Computed values

r²SCAN gives tetragonal ZrTiNb$_2$N$_4$ (I-4m2) a near-Fermi-level density of states (DOS, window half-width ≈ 0.2 eV) of 0.452 states/eV per atom.
LDA gives CsCl-type YCu (on the lattice of YAg) a near-Fermi-level density of states (DOS, window half-width ≈ 0.2 eV) of 0.622 states/eV per atom and a ⟨v$_F$⟩ of 5.524 10⁵ m/s.
GGA-PBEsol gives tetragonal PtZn (P4/mmm) (on the lattice of NiZn) a near-Fermi-level density of states (DOS, window half-width ≈ 0.2 eV) of 0.175 states/eV per atom, a ⟨v$_F$⟩ of 13.05 10⁵ m/s, an orientationally averaged unscreened plasma frequency of 8.487 eV, an intraband plasma frequency ω$_p$ (E ∥ ab) of 7.494 eV, a ħω_p,c of 10.19 eV and a directionally averaged resistivity–mean free path product of 9.240 10⁻¹⁶ Ω m².
GGA-PBEsol gives NiAl3 (R-3m) a near-Fermi-level density of states (DOS, window half-width ≈ 0.2 eV) of 0.312 states/eV per atom and a ⟨v$_F$⟩ of 6.722 10⁵ m/s.
WC predicts that Mo (at 2.5 GPa) has a near-Fermi-level density of states (DOS, window half-width ≈ 0.2 eV) of 0.620 states/eV per atom, a ⟨v$_F$⟩ of 8.045 10⁵ m/s, an orientationally averaged unscreened plasma frequency of 8.957 eV and a directionally averaged resistivity–mean free path product of 5.765 10⁻¹⁶ Ω m². Experiment gives Mo (Im-3m) a product of resistivity and mean free path of 7.7 10⁻¹⁶ Ω m² (film, 295 K, by Fuchs' model, Fuchs-Sondheimer fit of resistivity against thickness). Experiment gives Mo (Im-3m) at ambient pressure a plasma energy of 7.46 eV (by Drude fit to optical constants).
r²SCAN gives tetragonal Ta$_3$Al$_5$ (P4/mmm) a near-Fermi-level density of states (DOS, window half-width ≈ 0.2 eV) of 0.370 states/eV per atom, a shear modulus (VRH average) of 78.98 GPa, a Hill Young's modulus E$_H$ of 202.0 GPa, an elastic stiffness constant C$_{11}$ of 213.6 GPa, an elastic stiffness constant C$_{12}$ of 162.5 GPa and an elastic stiffness constant C$_{13}$ of 96.01 GPa.
RPBE gives TiN (-1% uniaxial strain along [111]) a near-Fermi-level density of states (DOS, window half-width ≈ 0.2 eV) of 0.442 states/eV per atom, a ⟨v$_F$⟩ of 6.760 10⁵ m/s, an orientationally averaged unscreened plasma frequency of 7.527 eV, an intraband plasma frequency ω$_p$ (E ∥ ab) of 7.498 eV, a ħω_p,c of 7.583 eV and a directionally averaged resistivity–mean free path product of 6.115 10⁻¹⁶ Ω m². Measurements on unstrained TiN (Fm-3m) find a plasma energy of 7 eV.
GGA-PBE gives hexagonal PtCu$_3$ (P-6m2) a near-Fermi-level density of states (DOS, window half-width ≈ 0.2 eV) of 0.360 states/eV per atom and a ⟨v$_F$⟩ of 8.225 10⁵ m/s.